Relaxed structures from a DFT study of Ru on Sb's site in Sb2S3 (Pnma)

They can include metastable forms and reference structures, such as a clean host or a free molecule. Learned potentials proposed many of the starting structures, and made any amorphous part.

A periodic cell (RuS36Sb23, charge -1), relaxed in r2SCAN+rVV10 with forces of up to 0.13 eV/Å left:
60
Lattice="0 0 -11.2231 0 -11.4668 0 -11.522 0 0" pbc="T T T"
Sb -7.812 -10.3 -11.204
Sb -3.712 -10.303 -11.2
Sb -9.644 -6.833 -10.645
Sb -1.87 -6.833 -10.631
Sb -5.755 -6.945 -10.454
S -9.636 -1.431 -10.159
S -5.79 -1.463 -10.144
S -1.947 -1.446 -10.15
S -9.819 -9.222 -9.78
S -1.685 -9.215 -9.768
S -5.765 -9.159 -9.403
Sb -7.72 -2.573 -8.925
Sb -3.858 -2.58 -8.909
Sb -0.024 -2.547 -8.891
S -7.763 -6.313 -8.762
S -3.763 -6.319 -8.754
S -11.508 -6.228 -8.815
S -7.701 -0.562 -7.379
S -3.854 -0.563 -7.376
S -0.012 -0.533 -7.373
Sb -11.509 -8.222 -7.259
Sb -7.702 -8.284 -7.236
Sb -3.813 -8.297 -7.222
S -9.615 -3.457 -6.59
S -5.768 -3.464 -6.604
S -1.914 -3.455 -6.598
S -5.752 -7.267 -5.975
S -9.6 -7.153 -5.953
S -1.891 -7.159 -5.968
Sb -9.613 -1.176 -5.623
Sb -5.777 -1.19 -5.628
Sb -1.939 -1.177 -5.62
Sb -11.516 -4.555 -4.841
Sb -7.683 -4.575 -4.841
Sb -3.833 -4.574 -4.841
S -7.763 -10.108 -4.477
S -3.768 -10.103 -4.487
S -0.013 -10.033 -4.53
S -7.683 -2.299 -3.878
S -3.851 -2.293 -3.89
S -0.007 -2.288 -3.854
Sb -5.767 -9.064 -3.22
Sb -9.637 -8.946 -3.24
Sb -1.903 -8.937 -3.243
S -9.592 -5.172 -3.079
S -5.753 -5.198 -3.092
S -1.923 -5.171 -3.079
S -5.744 -11.025 -1.741
Sb -5.746 -3.157 -1.573
Sb -9.576 -3.127 -1.578
Sb -1.918 -3.133 -1.568
S -9.831 -10.824 -1.541
S -1.696 -10.817 -1.534
S -7.636 -8.047 -1.014
S -3.881 -8.043 -0.998
S -0.002 -7.965 -0.997
S -7.657 -4.266 -0.327
S -3.826 -4.275 -0.32
S -11.502 -4.236 -0.329
Ru -11.518 -10 -0.034

A periodic cell (RuS36Sb23, charge +1, atomic moments summing to 1.6 μB), relaxed in r2SCAN+rVV10:
60
Lattice="0 0 -11.2231 0 -11.4668 0 -11.522 0 0" pbc="T T T"
Sb -3.744 -10.258 -11.209
Sb -1.874 -6.79 -10.583
Sb -9.576 -6.873 -10.488
Sb -5.722 -6.949 -10.506
S -9.652 -1.398 -10.166
S -5.811 -1.441 -10.172
S -1.966 -1.423 -10.158
S -9.814 -9.281 -9.757
S -1.658 -9.198 -9.788
S -5.755 -9.214 -9.5
Sb -7.733 -2.533 -8.926
Sb -3.872 -2.548 -8.913
Sb -0.034 -2.524 -8.906
S -11.5 -6.258 -8.753
S -7.738 -6.358 -8.746
S -3.768 -6.369 -8.737
S -3.873 -0.551 -7.364
S -7.703 -0.546 -7.357
S -0.029 -0.529 -7.357
Sb -7.697 -8.362 -7.173
Sb -3.821 -8.355 -7.191
Sb -11.509 -8.277 -7.204
S -9.623 -3.46 -6.595
S -5.774 -3.468 -6.593
S -1.941 -3.467 -6.603
S -5.758 -7.265 -5.996
S -9.589 -7.187 -5.955
S -1.904 -7.213 -5.917
Sb -9.627 -1.196 -5.616
Sb -5.793 -1.202 -5.618
Sb -1.946 -1.2 -5.633
Sb -7.692 -4.563 -4.85
Sb -3.847 -4.566 -4.836
Sb -0.003 -4.554 -4.837
S -11.5 -10.02 -4.558
S -7.715 -10.061 -4.469
S -3.772 -10.069 -4.475
S -7.697 -2.305 -3.863
S -0.022 -2.296 -3.85
S -3.869 -2.314 -3.841
Sb -9.604 -8.854 -3.29
Sb -1.866 -8.908 -3.331
Sb -5.752 -8.962 -3.226
S -9.609 -5.186 -3.089
S -5.776 -5.243 -3.094
S -1.923 -5.197 -3.077
S -5.726 -10.967 -1.734
S -9.834 -10.763 -1.609
S -1.65 -10.793 -1.556
Sb -9.598 -3.166 -1.568
Sb -5.776 -3.226 -1.579
Sb -1.931 -3.17 -1.569
S -0.007 -7.916 -1.066
S -7.645 -8.02 -1.02
S -3.84 -8.002 -1.016
S -11.509 -4.255 -0.297
S -7.707 -4.316 -0.29
S -3.841 -4.297 -0.303
Ru -11.512 -9.926 -0.108
Sb -7.73 -10.297 -0.038

A periodic cell (RuS36Sb23, charge +3, atomic moments summing to 1.7 μB), relaxed in r2SCAN+rVV10 with forces of up to 0.20 eV/Å left:
60
Lattice="0 0 -11.2231 0 -11.4668 0 -11.522 0 0" pbc="T T T"
Sb -5.723 -6.947 -10.542
Sb -9.522 -6.817 -10.461
Sb -1.915 -6.84 -10.448
S -5.83 -1.408 -10.167
S -9.651 -1.37 -10.144
S -1.978 -1.393 -10.143
S -9.794 -9.241 -9.791
S -1.647 -9.248 -9.771
S -5.766 -9.218 -9.528
Sb -7.734 -2.517 -8.923
Sb -3.894 -2.517 -8.922
Sb -0.04 -2.508 -8.937
S -3.742 -6.381 -8.72
S -11.491 -6.256 -8.714
S -7.726 -6.347 -8.727
S -7.711 -0.544 -7.342
S -3.884 -0.545 -7.35
S -0.036 -0.54 -7.337
Sb -7.672 -8.379 -7.165
Sb -11.477 -8.296 -7.206
Sb -3.802 -8.405 -7.137
S -9.634 -3.478 -6.597
S -5.79 -3.485 -6.589
S -1.972 -3.48 -6.608
S -5.733 -7.262 -6.016
S -1.883 -7.251 -5.907
S -9.564 -7.222 -5.901
Sb -9.643 -1.21 -5.618
Sb -5.803 -1.219 -5.606
Sb -1.957 -1.216 -5.622
Sb -7.719 -4.563 -4.84
Sb -3.854 -4.573 -4.842
Sb -0.022 -4.563 -4.811
S -11.512 -10.05 -4.59
S -7.695 -10.029 -4.504
S -3.793 -10.034 -4.518
S -7.69 -2.32 -3.817
S -3.894 -2.334 -3.813
S -0.037 -2.299 -3.835
Sb -9.617 -8.892 -3.384
Sb -1.876 -8.891 -3.381
Sb -5.741 -8.914 -3.222
S -5.801 -5.286 -3.092
S -9.635 -5.19 -3.075
S -1.933 -5.205 -3.07
S -5.733 -10.952 -1.767
S -9.823 -10.752 -1.603
S -1.649 -10.753 -1.59
Sb -5.781 -3.287 -1.586
Sb -9.623 -3.165 -1.553
Sb -1.943 -3.18 -1.565
S -11.473 -7.886 -1.145
S -7.631 -7.975 -1.035
S -3.831 -7.992 -1.015
S -7.744 -4.328 -0.284
S -3.829 -4.331 -0.29
S -0.014 -4.256 -0.285
Ru -11.465 -9.845 -0.175
Sb -3.738 -10.27 -0.034
Sb -7.648 -10.248 -0.039

A periodic cell (RuS36Sb23, charge -3), relaxed in r2SCAN+rVV10 with forces of up to 0.10 eV/Å left:
60
Lattice="0 0 -11.2231 0 -11.4668 0 -11.522 0 0" pbc="T T T"
Sb -9.575 -6.876 -10.686
Sb -1.794 -6.93 -10.735
S -10.456 -0.805 -10.735
Sb -5.645 -7.011 -10.51
S -2.299 -1.424 -10.198
S -6.049 -1.503 -10.022
S -1.549 -9.339 -9.884
S -9.686 -9.224 -9.846
S -5.72 -9.22 -9.435
Sb -11.079 -2.438 -9.076
Sb -4.051 -2.623 -9.002
S -11.453 -6.29 -8.88
S -3.669 -6.405 -8.809
S -7.678 -6.323 -8.818
Sb -7.953 -2.82 -8.717
Sb -7.595 -8.312 -7.328
Sb -11.423 -8.239 -7.26
S -7.808 -0.703 -7.3
S -11.453 -0.584 -7.289
S -3.917 -0.637 -7.305
Sb -3.738 -8.344 -7.247
S -1.941 -3.559 -6.453
S -5.785 -3.56 -6.385
S -9.633 -3.531 -6.318
S -5.662 -7.263 -6.046
S -1.825 -7.156 -6.014
S -9.522 -7.124 -6.041
Sb -1.984 -1.256 -5.632
Sb -5.796 -1.265 -5.525
Sb -9.651 -1.177 -5.52
Sb -3.885 -4.586 -4.681
S -7.679 -10.008 -4.609
S -11.457 -9.94 -4.577
Sb -7.766 -4.617 -4.642
Sb -0.117 -4.6 -4.62
S -3.695 -10.099 -4.526
S -3.874 -2.283 -3.751
S -7.674 -2.339 -3.671
S -0.081 -2.303 -3.683
Sb -9.531 -8.803 -3.372
Sb -5.69 -9.079 -3.252
Sb -1.849 -8.915 -3.253
S -9.651 -5.174 -2.901
S -5.777 -5.214 -2.881
S -1.986 -5.164 -2.867
S -5.726 -11.09 -1.856
S -9.646 -10.75 -1.8
S -1.568 -10.879 -1.636
Sb -9.718 -2.982 -1.54
Sb -5.848 -3.127 -1.428
Sb -2.003 -3.026 -1.325
S -7.528 -8.057 -1.086
S -3.794 -8.087 -1.057
S -11.462 -7.953 -1.123
Ru -11.342 -10.103 -0.189
S -3.9 -4.294 -0.172
S -11.507 -4.194 -0.212
S -7.79 -4.159 -0.202
Sb -7.723 -10.357 -0.118
Sb -3.528 -10.428 -0.016

A periodic cell (RuS36Sb23, charge -2, atomic moments summing to 0.5 μB), relaxed in r2SCAN+rVV10 with forces of up to 0.28 eV/Å left:
60
Lattice="0 0 -11.2231 0 -11.4668 0 -11.522 0 0" pbc="T T T"
Sb -3.495 -10.351 -11.212
Sb -1.693 -6.932 -10.685
Sb -9.506 -6.892 -10.644
S -10.499 -0.87 -10.637
Sb -5.59 -6.981 -10.455
S -2.245 -1.49 -10.087
S -5.906 -1.486 -10.05
S -1.503 -9.336 -9.817
S -9.625 -9.23 -9.787
S -5.645 -9.206 -9.42
Sb -0.09 -2.336 -9.09
Sb -4.045 -2.685 -8.861
Sb -7.844 -2.591 -8.883
S -3.614 -6.41 -8.775
S -11.405 -6.278 -8.844
S -7.624 -6.317 -8.783
Sb -11.394 -8.258 -7.26
Sb -7.574 -8.313 -7.285
S -7.803 -0.606 -7.303
S -3.967 -0.645 -7.285
S -0.106 -0.511 -7.291
Sb -3.69 -8.361 -7.22
S -9.697 -3.506 -6.46
S -5.872 -3.522 -6.455
S -1.996 -3.52 -6.498
S -5.619 -7.285 -6.01
S -1.782 -7.181 -5.98
S -9.49 -7.147 -6.013
Sb -9.731 -1.195 -5.579
Sb -2.053 -1.23 -5.578
Sb -5.884 -1.232 -5.528
Sb -3.967 -4.596 -4.766
Sb -0.127 -4.582 -4.751
Sb -7.849 -4.583 -4.744
S -7.634 -10.033 -4.565
S -3.655 -10.12 -4.481
S -11.401 -9.964 -4.544
S -3.931 -2.321 -3.783
S -7.771 -2.316 -3.747
S -0.11 -2.315 -3.741
Sb -9.488 -8.84 -3.309
Sb -5.648 -9.059 -3.25
Sb -1.778 -8.939 -3.217
S -9.704 -5.173 -2.977
S -5.842 -5.227 -2.98
S -2.017 -5.204 -2.974
S -5.667 -11.051 -1.806
S -9.598 -10.767 -1.707
S -1.51 -10.882 -1.574
Sb -9.731 -3.044 -1.558
Sb -5.856 -3.179 -1.505
Sb -2.023 -3.154 -1.489
S -11.4 -7.992 -1.075
S -3.744 -8.093 -1.02
S -7.483 -8.048 -1.047
S -0.056 -4.233 -0.255
S -3.927 -4.3 -0.216
S -7.794 -4.19 -0.248
Sb -7.623 -10.331 -0.08
Ru -11.294 -10.11 -0.098

A periodic cell (RuS36Sb23, atomic moments summing to 0.9 μB), relaxed in r2SCAN+rVV10 with forces of up to 0.15 eV/Å left:
60
Lattice="0 0 -11.2231 0 -11.4668 0 -11.522 0 0" pbc="T T T"
Sb -3.729 -10.274 -11.22
Sb -9.648 -6.819 -10.617
Sb -1.854 -6.823 -10.61
Sb -5.753 -6.936 -10.462
S -9.647 -1.413 -10.165
S -5.798 -1.447 -10.159
S -1.949 -1.429 -10.157
S -9.818 -9.224 -9.774
S -1.665 -9.217 -9.758
S -5.769 -9.196 -9.469
Sb -3.857 -2.555 -8.915
Sb -7.727 -2.548 -8.926
Sb -0.027 -2.533 -8.888
S -3.783 -6.352 -8.752
S -7.737 -6.336 -8.752
S -11.504 -6.239 -8.785
S -7.704 -0.548 -7.372
S -3.861 -0.548 -7.372
S -0.018 -0.521 -7.37
Sb -7.697 -8.307 -7.216
Sb -3.809 -8.323 -7.202
Sb -11.504 -8.245 -7.223
S -9.619 -3.452 -6.596
S -5.774 -3.457 -6.601
S -1.921 -3.451 -6.603
S -5.746 -7.279 -5.971
S -1.889 -7.167 -5.97
S -9.596 -7.165 -5.95
Sb -9.624 -1.178 -5.625
Sb -5.783 -1.186 -5.63
Sb -1.945 -1.179 -5.622
Sb -7.685 -4.564 -4.844
Sb -3.839 -4.565 -4.84
Sb -11.52 -4.547 -4.84
S -3.775 -10.085 -4.463
S -0.009 -10.011 -4.546
S -7.743 -10.091 -4.448
S -7.692 -2.297 -3.871
S -3.852 -2.293 -3.879
S -0.013 -2.286 -3.852
Sb -9.637 -8.9 -3.263
Sb -1.896 -8.894 -3.268
Sb -5.765 -9.002 -3.231
S -9.599 -5.177 -3.081
S -5.759 -5.204 -3.095
S -1.924 -5.18 -3.08
S -5.731 -10.98 -1.717
S -9.852 -10.801 -1.57
S -1.669 -10.794 -1.557
Sb -5.75 -3.175 -1.567
Sb -9.584 -3.143 -1.575
Sb -1.919 -3.149 -1.568
S -7.66 -8.028 -1.034
S -3.847 -8.018 -1.014
S -11.515 -7.932 -1.007
S -7.664 -4.277 -0.316
S -3.827 -4.283 -0.308
S -11.507 -4.249 -0.315
Sb -7.767 -10.278 -0.006
Ru -11.509 -9.978 -0.038

A periodic cell (RuS36Sb23, charge +2, atomic moments summing to 2.4 μB), relaxed in r2SCAN+rVV10:
60
Lattice="0 0 -11.2231 0 -11.4668 0 -11.522 0 0" pbc="T T T"
Sb -5.721 -6.954 -10.55
Sb -9.537 -6.812 -10.472
Sb -1.909 -6.828 -10.437
S -9.657 -1.381 -10.168
S -5.818 -1.434 -10.185
S -1.978 -1.413 -10.163
S -1.646 -9.251 -9.779
S -9.81 -9.238 -9.797
S -5.755 -9.215 -9.513
Sb -7.738 -2.518 -8.926
Sb -3.882 -2.534 -8.918
Sb -0.038 -2.513 -8.925
S -3.743 -6.376 -8.712
S -11.5 -6.255 -8.711
S -7.739 -6.337 -8.734
S -3.882 -0.55 -7.35
S -7.709 -0.541 -7.348
S -0.035 -0.535 -7.343
Sb -7.685 -8.366 -7.186
Sb -3.809 -8.411 -7.153
Sb -11.488 -8.305 -7.187
S -9.62 -3.471 -6.59
S -5.786 -3.474 -6.585
S -1.952 -3.476 -6.598
S -5.74 -7.256 -6.033
S -9.58 -7.206 -5.911
S -1.89 -7.242 -5.905
Sb -9.641 -1.211 -5.619
Sb -5.8 -1.214 -5.609
Sb -1.957 -1.215 -5.624
Sb -7.706 -4.565 -4.844
Sb -3.853 -4.568 -4.847
Sb -0.016 -4.559 -4.834
S -11.508 -10.037 -4.581
S -7.713 -10.034 -4.474
S -3.787 -10.037 -4.492
S -7.691 -2.324 -3.825
S -3.884 -2.326 -3.833
S -0.027 -2.304 -3.843
Sb -9.619 -8.871 -3.368
Sb -1.876 -8.87 -3.381
Sb -5.748 -8.922 -3.198
S -5.777 -5.282 -3.096
S -9.623 -5.2 -3.081
S -1.927 -5.206 -3.083
S -5.734 -10.957 -1.748
S -9.836 -10.747 -1.602
S -1.647 -10.749 -1.591
Sb -5.769 -3.286 -1.585
Sb -9.61 -3.177 -1.57
Sb -1.932 -3.188 -1.563
S -11.497 -7.872 -1.143
S -7.634 -7.985 -1.018
S -3.843 -8.002 -1.012
S -7.721 -4.329 -0.277
S -3.81 -4.337 -0.278
S 0.001 -4.26 -0.277
Ru -11.487 -9.835 -0.186
Sb -7.696 -10.265 -0.015
Sb -3.744 -10.28 -0.019

A periodic cell (RuS36Sb23, charge -1), relaxed in r2SCAN+rVV10 with forces of up to 0.30 eV/Å left:
60
Lattice="0 0 -11.2231 0 -11.4668 0 -11.522 0 0" pbc="T T T"
Sb -5.758 -7.008 -10.518
Sb -1.832 -6.862 -10.238
Sb -9.679 -6.846 -10.235
S -9.631 -1.532 -10.176
S -5.793 -1.483 -10.162
S -1.944 -1.545 -10.162
S -5.807 -9.29 -9.565
Sb -0.019 -2.679 -8.91
Sb -7.705 -2.605 -8.933
Sb -3.868 -2.612 -8.916
S -9.836 -8.951 -8.802
S -1.673 -8.956 -8.833
S -3.96 -6.271 -8.628
S -7.569 -6.248 -8.604
S -11.509 -6.222 -8.518
S -7.695 -0.589 -7.382
S -3.85 -0.59 -7.389
S -0.006 -0.642 -7.434
Sb -7.782 -8.325 -7.266
Sb -3.784 -8.346 -7.266
Ru -0.006 -8.135 -7.2
S -9.602 -3.505 -6.615
S -5.765 -3.488 -6.594
S -1.923 -3.508 -6.635
S -1.879 -7.268 -5.959
S -9.663 -7.28 -5.919
S -5.69 -7.155 -5.71
Sb -9.631 -1.226 -5.664
Sb -1.909 -1.233 -5.671
Sb -5.769 -1.231 -5.624
S -0.012 -9.853 -5.188
Sb -11.509 -4.625 -4.87
Sb -7.674 -4.622 -4.855
Sb -3.858 -4.615 -4.846
S -7.654 -10.025 -4.47
S -3.859 -10.045 -4.515
S -0.009 -2.355 -3.89
S -7.695 -2.329 -3.879
S -3.829 -2.319 -3.866
Sb -1.855 -8.747 -3.779
Sb -9.665 -8.776 -3.673
Sb -5.74 -8.606 -3.603
S -1.919 -5.255 -3.104
S -9.593 -5.245 -3.103
S -5.758 -5.186 -3.074
S -9.726 -10.939 -1.963
S -1.836 -10.917 -1.902
S -5.714 -10.936 -1.769
Sb -9.583 -3.231 -1.552
Sb -5.743 -3.168 -1.55
Sb -1.911 -3.248 -1.561
S -7.804 -8.019 -0.948
S -3.698 -8.016 -0.865
S -11.512 -7.99 -0.738
Sb -11.516 -10.409 -0.277
S -11.495 -4.381 -0.329
S -7.65 -4.325 -0.311
S -3.842 -4.333 -0.311
Sb -7.616 -10.317 -0.2
Sb -3.838 -10.343 -0.168

A periodic cell (RuS36Sb23, charge +1, atomic moments summing to 1.6 μB), relaxed in r2SCAN+rVV10 with forces of up to 0.14 eV/Å left:
60
Lattice="0 0 -11.2231 0 -11.4668 0 -11.522 0 0" pbc="T T T"
Sb -3.931 -10.283 -11.208
Sb -0.022 -10.245 -11.168
Sb -9.583 -6.826 -10.484
Sb -2.043 -6.801 -10.464
Sb -5.809 -6.855 -10.377
S -5.772 -1.45 -10.19
S -9.612 -1.435 -10.192
S -1.932 -1.438 -10.193
S -5.782 -9.137 -9.435
S -9.855 -8.95 -9.176
S -1.705 -8.947 -9.191
Sb -7.697 -2.54 -8.921
Sb -3.837 -2.538 -8.924
Sb -0.004 -2.509 -8.93
S -0.018 -6.049 -8.746
S -7.711 -6.22 -8.627
S -3.858 -6.214 -8.632
Ru -0.017 -7.958 -7.679
S -11.517 -0.508 -7.381
S -7.676 -0.537 -7.381
S -3.835 -0.539 -7.384
Sb -7.779 -8.347 -7.242
Sb -3.753 -8.328 -7.217
S -9.582 -3.463 -6.656
S -1.907 -3.469 -6.659
S -5.747 -3.469 -6.637
S -9.892 -7.522 -6.095
S -1.66 -7.427 -6.104
S -5.752 -7.235 -5.87
Sb -9.605 -1.212 -5.65
Sb -5.75 -1.203 -5.647
Sb -1.901 -1.22 -5.649
Sb -11.502 -4.65 -4.9
Sb -7.656 -4.598 -4.919
Sb -3.819 -4.595 -4.914
S -7.691 -10.01 -4.52
S -3.877 -10.025 -4.525
S -0.029 -10.208 -4.385
S -11.51 -2.375 -3.917
S -7.667 -2.349 -3.892
S -3.832 -2.348 -3.893
Sb -5.783 -8.715 -3.553
Sb -9.684 -8.967 -3.256
Sb -1.892 -8.967 -3.279
S -9.582 -5.268 -3.154
S -1.894 -5.265 -3.153
S -5.739 -5.226 -3.149
S -9.572 -10.929 -1.682
S -1.982 -10.905 -1.671
S -5.763 -10.843 -1.678
Sb -9.58 -3.235 -1.649
Sb -5.733 -3.234 -1.611
Sb -1.889 -3.236 -1.643
S -0.001 -7.99 -0.957
S -7.764 -7.976 -0.863
S -3.807 -7.962 -0.847
S -11.489 -4.308 -0.361
S -7.667 -4.322 -0.337
S -3.785 -4.335 -0.335
Sb -7.608 -10.306 -0.015

A periodic cell (RuS36Sb23, charge +3, atomic moments summing to 1.6 μB), relaxed in r2SCAN+rVV10 with forces of up to 0.15 eV/Å left:
60
Lattice="0 0 -11.2231 0 -11.4668 0 -11.522 0 0" pbc="T T T"
Sb -7.697 -10.314 -11.215
Sb -3.984 -10.3 -11.199
Sb -9.785 -6.867 -10.612
Sb -6.026 -6.825 -10.352
Sb -2.338 -6.761 -10.388
S -5.647 -1.487 -10.187
S -9.554 -1.406 -10.243
S -1.839 -1.424 -10.138
S -5.879 -9.115 -9.383
S -9.985 -8.902 -9.158
S -1.748 -8.945 -9.005
Sb -11.43 -2.514 -8.977
Sb -7.607 -2.516 -8.971
S -0.286 -6.089 -8.817
Sb -3.746 -2.542 -8.848
S -7.825 -6.178 -8.636
S -3.998 -6.219 -8.561
Ru -0.169 -7.913 -7.676
S -11.399 -0.51 -7.383
S -7.614 -0.5 -7.441
S -3.761 -0.516 -7.354
Sb -7.922 -8.317 -7.322
Sb -3.846 -8.374 -7.24
S -1.811 -3.45 -6.66
S -5.703 -3.468 -6.646
S -9.397 -3.462 -6.535
S -9.971 -7.461 -6.101
S -1.776 -7.411 -6.104
S -5.853 -7.291 -5.902
Sb -9.538 -1.12 -5.785
Sb -5.604 -1.188 -5.696
Sb -1.793 -1.253 -5.547
Sb -3.675 -4.592 -4.974
Sb -11.365 -4.628 -4.878
Sb -7.545 -4.631 -4.874
S -3.943 -10.041 -4.551
S -7.758 -10.053 -4.49
S -0.086 -10.202 -4.435
S -3.745 -2.334 -3.952
S -11.463 -2.356 -3.883
Sb -5.854 -8.669 -3.646
S -7.427 -2.433 -3.648
Sb -9.739 -8.918 -3.372
Sb -1.958 -8.963 -3.35
S -1.8 -5.298 -3.191
S -5.571 -5.339 -3.149
S -9.524 -5.247 -3.13
Sb -5.806 -3.272 -1.827
S -9.671 -10.883 -1.705
S -2.037 -10.912 -1.697
Sb -9.517 -3.17 -1.65
S -5.817 -10.8 -1.634
Sb -1.773 -3.362 -1.592
S -0.128 -7.937 -0.947
S -7.869 -7.956 -0.828
S -3.859 -7.945 -0.814
S -7.63 -4.255 -0.373
S -11.357 -4.289 -0.329
Sb -0.08 -10.268 -0.067
S -3.337 -4.624 -0.099

A periodic cell (RuS36Sb23, charge -3), relaxed in r2SCAN+rVV10 with forces of up to 0.15 eV/Å left:
60
Lattice="0 0 -11.2231 0 -11.4668 0 -11.522 0 0" pbc="T T T"
Sb -5.786 -6.971 -10.555
S -5.78 -1.504 -10.25
Sb -1.862 -6.917 -10.201
S -9.63 -1.445 -10.235
S -1.919 -1.436 -10.231
Sb -9.694 -6.901 -10.135
S -5.77 -9.251 -9.581
S -9.659 -9.258 -9.504
S -1.868 -9.256 -9.482
Sb -7.696 -2.567 -8.933
Sb -3.846 -2.555 -8.948
Sb -0.009 -2.504 -8.943
S -7.687 -6.368 -8.651
S -3.856 -6.335 -8.702
S -0.011 -6.243 -8.39
S -7.681 -0.571 -7.443
S -3.84 -0.565 -7.448
S -11.518 -0.567 -7.343
Sb -3.847 -8.417 -7.168
Sb -7.632 -8.479 -7.119
S -5.758 -3.455 -6.768
S -9.581 -3.51 -6.654
S -1.923 -3.513 -6.638
Ru -0.003 -7.267 -6.254
S -5.75 -7.274 -5.995
S -9.239 -7.219 -5.779
S -2.3 -7.152 -5.779
Sb -5.749 -1.197 -5.789
Sb -9.67 -1.303 -5.517
Sb -1.835 -1.3 -5.498
Sb -11.503 -5.014 -5.104
Sb -7.677 -4.644 -4.906
Sb -3.793 -4.638 -4.928
S -0.007 -9.169 -4.837
S -7.645 -10.066 -4.596
S -3.864 -10.101 -4.614
S -7.673 -2.351 -3.902
S -3.832 -2.34 -3.901
S -11.52 -2.061 -3.802
Sb -5.737 -9.02 -3.348
Sb -9.499 -8.668 -3.322
Sb -2.037 -8.724 -3.292
S -9.536 -5.305 -3.177
S -1.951 -5.291 -3.189
S -5.747 -5.306 -3.126
S -9.615 -10.866 -1.954
S -1.918 -10.882 -1.932
S -5.754 -10.959 -1.776
Sb -9.59 -3.265 -1.694
Sb -1.871 -3.243 -1.723
Sb -5.732 -3.289 -1.628
S -0.023 -7.994 -1.171
S -7.687 -7.985 -0.984
S -3.829 -7.964 -0.936
S -11.499 -4.341 -0.423
S -7.67 -4.348 -0.368
S -3.78 -4.332 -0.374
Sb -11.512 -10.252 -0.234
Sb -7.754 -10.259 -0.055
Sb -3.778 -10.25 -0.005

A periodic cell (RuS36Sb23, charge -2, atomic moments summing to 0.9 μB), relaxed in r2SCAN+rVV10 with forces of up to 0.16 eV/Å left:
60
Lattice="0 0 -11.2231 0 -11.4668 0 -11.522 0 0" pbc="T T T"
Sb -5.77 -6.972 -10.552
S -5.781 -1.51 -10.264
Sb -9.65 -6.918 -10.186
Sb -1.847 -6.919 -10.202
S -9.625 -1.446 -10.238
S -1.921 -1.44 -10.227
S -5.752 -9.253 -9.582
S -9.655 -9.257 -9.494
S -1.88 -9.261 -9.494
Sb -3.847 -2.545 -8.95
Sb -7.698 -2.561 -8.947
Sb -0.007 -2.498 -8.926
S -7.667 -6.378 -8.68
S -3.829 -6.363 -8.692
S -11.518 -6.196 -8.406
S -7.671 -0.566 -7.451
S -3.852 -0.553 -7.455
S -11.516 -0.552 -7.333
Sb -3.858 -8.458 -7.161
Sb -7.648 -8.487 -7.128
S -9.586 -3.501 -6.657
S -5.756 -3.462 -6.725
S -1.913 -3.49 -6.635
Ru -0.056 -7.275 -6.271
S -5.752 -7.284 -6.006
S -9.271 -7.193 -5.837
S -2.284 -7.119 -5.829
Sb -5.753 -1.179 -5.797
Sb -9.658 -1.292 -5.524
Sb -1.835 -1.279 -5.501
Sb -11.496 -4.964 -5.081
Sb -7.689 -4.608 -4.909
Sb -3.798 -4.586 -4.907
S -0.006 -9.245 -4.837
S -7.675 -10.058 -4.613
S -3.865 -10.06 -4.591
S -7.672 -2.34 -3.895
S -3.833 -2.325 -3.876
S -11.517 -2.079 -3.835
Sb -5.767 -8.996 -3.355
Sb -9.526 -8.718 -3.314
Sb -2 -8.778 -3.22
S -9.566 -5.312 -3.184
S -1.916 -5.296 -3.194
S -5.748 -5.274 -3.144
S -9.604 -10.867 -1.934
S -1.912 -10.907 -1.911
S -5.778 -10.953 -1.79
Sb -9.586 -3.28 -1.681
Sb -1.87 -3.263 -1.704
Sb -5.73 -3.27 -1.62
S -0.017 -8.012 -1.171
S -3.81 -7.995 -0.984
S -7.711 -7.979 -0.944
S -7.667 -4.358 -0.368
S -11.493 -4.341 -0.403
S -3.783 -4.34 -0.377
Sb -11.512 -10.258 -0.187
Sb -7.732 -10.283 -0.047
Sb -3.816 -10.274 -0.009

A periodic cell (RuS36Sb23, atomic moments summing to 0.9 μB), relaxed in r2SCAN+rVV10 with forces of up to 0.25 eV/Å left:
60
Lattice="0 0 -11.2231 0 -11.4668 0 -11.522 0 0" pbc="T T T"
Sb -0.013 -10.213 -11.155
Sb -9.627 -6.739 -10.471
Sb -5.8 -6.882 -10.409
Sb -1.986 -6.804 -10.4
S -9.618 -1.453 -10.199
S -5.771 -1.455 -10.195
S -1.931 -1.444 -10.195
S -5.778 -9.147 -9.439
S -1.698 -8.979 -9.17
S -9.869 -8.896 -9.179
Sb -7.702 -2.55 -8.936
Sb -3.837 -2.549 -8.941
Sb -0.006 -2.539 -8.931
S -11.517 -6.15 -8.701
S -7.698 -6.215 -8.629
S -3.865 -6.224 -8.632
Ru -0.013 -8.09 -7.578
S -11.521 -0.518 -7.401
S -7.678 -0.545 -7.401
S -3.841 -0.548 -7.397
Sb -7.785 -8.325 -7.253
Sb -3.74 -8.289 -7.144
S -9.588 -3.461 -6.665
S -1.906 -3.468 -6.657
S -5.753 -3.475 -6.639
S -9.861 -7.546 -6.053
S -1.729 -7.364 -6.019
S -5.763 -7.235 -5.841
Sb -9.612 -1.208 -5.662
Sb -5.755 -1.203 -5.662
Sb -1.906 -1.212 -5.651
Sb -11.516 -4.655 -4.912
Sb -7.648 -4.606 -4.907
Sb -3.816 -4.607 -4.917
S -3.892 -10.062 -4.52
S -7.681 -10.045 -4.514
S -0.034 -10.193 -4.434
S -11.511 -2.366 -3.932
S -7.683 -2.343 -3.908
S -3.821 -2.336 -3.92
Sb -5.789 -8.755 -3.53
Sb -9.677 -8.97 -3.283
Sb -1.904 -8.942 -3.343
S -9.589 -5.263 -3.151
S -5.739 -5.201 -3.145
S -1.897 -5.24 -3.148
S -9.577 -10.934 -1.699
S -5.75 -10.86 -1.681
S -1.968 -10.89 -1.689
Sb -9.575 -3.234 -1.649
Sb -5.73 -3.189 -1.614
Sb -1.894 -3.209 -1.636
S -0.001 -7.976 -0.959
S -7.75 -7.994 -0.89
S -3.792 -7.963 -0.857
S -11.501 -4.295 -0.357
S -7.639 -4.297 -0.362
S -3.804 -4.304 -0.352
Sb -7.617 -10.286 -0.026
Sb -3.904 -10.273 -0.004
